{"compound": "Fe5Al2", "space_group": "R-3m", "method": "HSE06 hybrid DFT", "remark": "doubtful", "volume [Å³/atom]": 12.8}
{"compound": "hexagonal KBaSb", "space_group": "P63/mmc", "method": "DFT-LDA", "volume [Å³/atom]": 36.0}
{"compound": "hexagonal YPt", "space_group": "P63/mmc", "method": "DFT-LDA", "volume [Å³/atom]": 22.2}
{"compound": "rhombohedral TaRh3", "space_group": "R-3m", "method": "HSE06 hybrid DFT", "volume [Å³/atom]": 14.2, "expt.": "TaRh3 (Pm-3m): volume = 14.38 Å³/atom (diffraction)"}
{"compound": "RbK2CuSe2", "space_group": "I4/mmm", "method": "DFT (PBEsol)", "volume [Å³/atom]": 37.4}
{"compound": "orthorhombic RbCN", "space_group": "Pmmn", "method": "DFT (PBEsol)", "volume [Å³/atom]": 25.6}
{"compound": "orthorhombic SrPb3Se4", "space_group": "Cmmm", "method": "BEEF-vdW", "volume [Å³/atom]": 31.2}
{"compound": "Ga3AlAsP3", "space_group": "Pmm2", "method": "mBEEF", "volume [Å³/atom]": 20.9}
{"compound": "monoclinic ordered Ga0.25Al0.75As0.25P0.5Sb0.25", "space_group": "Cm", "method": "r2SCAN meta-GGA", "volume [Å³/atom]": 23.1}
{"compound": "orthorhombic LaLuAg2O2", "space_group": "Imma", "method": "MACE-MPA-0 (machine-learned potential)", "volume [Å³/atom]": 19.5}
{"compound": "trigonal Mg2Pd3Sn", "space_group": "P-3m1", "method": "DFT (PBEsol)", "volume [Å³/atom]": 16.2}
{"compound": "M-fergusonite LuNbO4", "method": "r2SCAN meta-GGA", "volume [Å³/atom]": 11.9}
{"compound": "Pb3O4", "space_group": "Pbam", "system": "+3% uniaxial strain along [010]", "method": "PET-OMat-S (machine-learned potential)", "volume [Å³/atom]": 18.1, "expt.": "unstrained Pb3O4 (P42/mbc): volume = 18.20 Å³/atom (293 K, diffraction)"}
{"compound": "Sc2GaN3", "space_group": "P3m1", "method": "DFT (PBEsol)", "volume [Å³/atom]": 13.3}
{"compound": "cubic Na2SrCdCl6", "space_group": "Fm-3m", "method": "DFT (PBEsol)", "volume [Å³/atom]": 30.4}
{"compound": "cubic Co2FeSi", "space_group": "Fm-3m", "system": "ε_[001] = -1.2%, uniaxial", "method": "OFR2", "volume [Å³/atom]": 10.7}